First-principles data

## ordered Ga$_{0.75}$Al$_{0.25}$As$_{0.5}$P$_{0.25}$Sb$_{0.25}$ (space group Pm)
PW91 results
remark: doubtful: the gap is so narrow that the bands may be inverted
electron effective mass: 0.04 m_0

## GaP (space group R-3m), Ge substituting for P, under +0.75% of biaxial strain in the (0001) plane, 1 in 14
PBE+D3 results
remark: doubtful: it includes the strain energy of another functional's geometry
substitution energy E$_{sub}$: 1.23 eV

## aluminum gallium arsenide (AlGa$_{5}$As$_{6}$) (space group P31m)
hybrid DFT (HSE06) results
remark: doubtful: it includes the strain energy of another functional's geometry
energy of mixing ΔE$_{mix}$ (reference states: GaAs and AlAs, both in space group P63mc): 1.043 meV per atom

## delafossite CuRhO2 (space group R-3m)
DFT (PBE) results
computed VBM–CBM gap: 0.65 eV
experimental value: optical gap = 1.9 eV (roughly, at an unstated temperature, by diffuse reflectance, on a powder)

## rocksalt RbH, (110)-oriented surface, 12.6-Å-thick slab
revPBE+D3(BJ) results
ionization potential: 2.73 eV

## sodium chromium selenide (NaCrSe$_{2}$) (space group R$\bar{3}$m), (11$\bar{2}$0)-oriented surface, 7.3-Å-thick slab
DFT (PBE) results
electron affinity: 3.99 eV

## MgAl$_{5}$ intermetallic, (010) slab, ~7 Å thick ({110} of the parent cubic lattice), outermost Al replaced by Si
DFT (PBEsol) results
average nearest-neighbor distance ⟨d$_{NN}$⟩: 2.590 Å
separation of the outermost nuclei along the surface normal: 5.923 Å
nearest-neighbour distance from a substitution site to the rest of the slab: 2.490 Å

## vacancy-ordered double perovskite WRb$_{2}$Cl$_{6}$ (space group Fm$\bar{3}$m)
DFT (PBEsol) results
remark: doubtful
D(E) averaged from about 0.4 eV below to about 0.4 eV above E$_{F}$: 0.752 states/eV per atom